{"compound": "(11-20)-oriented Ga2AlN3 surface", "space_group": "P3m1, #156", "system": "t_film = 4.7 Å", "method": "HSE06@PBE", "E_vac − E_VBM [eV]": 6.34}
{"compound": "(001)-oriented rutile GeO2 surface", "system": "t_film = 11.6 Å", "method": "PBE+D3(BJ)", "E_vac − E_VBM [eV]": 6.69}
{"compound": "(11-20)-oriented 2H-LiNbS2 surface", "system": "t_film = 8.3 Å", "method": "DFT-LDA", "E_vac − E_VBM [eV]": 4.22}
{"compound": "(100)-oriented GeSc2SeTe3 surface", "space_group": "Imm2, #44", "system": "t_film = 14.5 Å", "method": "r²SCAN", "E_vac − E_VBM [eV]": 4.87}
{"compound": "(110)-oriented InGaAlP3 surface", "space_group": "C222_1, #20", "system": "t_film = 15.9 Å", "method": "GGA-PBEsol", "E_vac − E_VBM [eV]": 5.13}
{"compound": "orthorhombic GeS", "space_group": "Pnma, #62", "system": "2D slab, thickness of 3 layers", "method": "PBE0@PBE", "E_vac − E_VBM [eV]": 5.57, "experimental value": "GeS (orthorhombic (GeS-type, Pnma)): ionisation energy 5.7 eV (photoemission)"}
{"compound": "(11-20)-oriented GaInAsSb surface", "space_group": "P3m1, #156", "system": "t_film = 6.5 Å", "method": "GGA-PBEsol", "E_vac − E_VBM [eV]": 5.06}
{"compound": "Bi2S3", "system": "2D slab", "method": "GGA-PBEsol", "E_vac − E_VBM [eV]": 6.52}
{"compound": "(110)-oriented NbNO surface", "space_group": "I4_1md, #109", "system": "t_film = 5.6 Å", "method": "GGA-PBEsol", "E_vac − E_VBM [eV]": 6.43}
{"compound": "Bi2Te3", "space_group": "R-3m, #166", "system": "2D slab, 1-layer slab", "method": "PBE+D3(BJ)", "E_vac − E_VBM [eV]": 5.37, "experimental value": "Bi2Te3 (R-3m): ionisation energy 5.3 eV (photoemission threshold)"}
{"compound": "GaAlN2", "space_group": "P3m1", "system": "(11-20) surface, 9.4 Å film", "method": "GGA-PBEsol", "E_vac − E_VBM [eV]": 5.87}
{"compound": "Bi2Sb2SeTe2S3", "system": "2D slab", "method": "revPBE+D3(BJ)", "E_vac − E_VBM [eV]": 5.27}